Formula, Space group, Case, observed, Theory, Remark, Result
MgCd2S2Se, Imm2, -, -, LDA, -, average volume per atom 24.2 Å^3/atom
LaSc2AlN4, Pmmm, on the lattice of YSc2AlN4, -, TASK, -, DOS within ~0.2 eV of EF 0.049 states/eV per atom
Hf4PtPd, P4/mmm, -, -, PBEsol, -, DOS within ~0.2 eV of EF 0.550 states/eV per atom; G_VRH 68.04 GPa; aggregate Young's modulus Y (VRH) 178.2 GPa; elastic constant C11 254.9 GPa; elastic constant C12 108.3 GPa; elastic constant C13 126.8 GPa
Hf2MoN, Immm, -, -, HSE06, -, lowest zone-center optical phonon frequency (negative if imaginary) 98.85 1/cm
Mg5CdZn2O8, P4/mmm, at 10 GPa, -, r2SCAN, -, theoretical minimum vertical band gap 3.690 eV
BaPdSn, P63/mmc, in the BaCuSn lattice, -, HSE06, -, DOS within ~0.2 eV of EF 0.894 states/eV per atom
Ni2AuGa, P4/mmm, -, -, r2SCAN, without LO-TO splitting, highest phonon wavenumber at q = 0 (without LO–TO splitting) 238 1/cm
In3Ga2P2Sb3, C2, -, -, PET-MAD-S 1.6 (machine-learned potential), -, lowest zone-center optical phonon frequency (negative if imaginary) 60.85 1/cm
Ba4Li3AgP4, Imm2, -, -, r2SCAN, doubtful, average electron effective mass 0.43 m_e
CaMgLuWO6, Cm, in the CaMgScWO6 lattice, -, HSE06, -, DOS within ~0.2 eV of EF 0.224 states/eV per atom
rock-salt TaC, Fm-3m, +1.5% uniaxial strain along [111], unstrained TaC (Fm-3m): volume 11.04 Å³/atom (diffraction), HSE06, -, average volume per atom 11.1 Å^3/atom
LaCu5F8, I-4m2, -, -, HSE06, -, lowest zone-center optical phonon frequency (negative if imaginary) -58.55 1/cm
Nb2PtAu, P4/mmm, -, -, PET-OMat-S (machine-learned potential), -, G_VRH 82.87 GPa; aggregate Young's modulus Y (VRH) 217.8 GPa; elastic constant C11 251.8 GPa; elastic constant C12 163.2 GPa; elastic constant C13 156.7 GPa; elastic constant C33 302.8 GPa
Hg3Zn2STe4, Cm, -, -, r2SCAN, without LO-TO splitting, highest phonon wavenumber at q = 0 (without LO–TO splitting) 285 1/cm
CaMg2Ag2, I4/mmm, +2% (100) biaxial strain, -, N12, -, average volume per atom 23.1 Å^3/atom
Y3Sc2GaN6, C2/m, -, -, MACE-MPA-0 (machine-learned potential), without LO-TO splitting, highest phonon wavenumber at q = 0 (without LO–TO splitting) 580 1/cm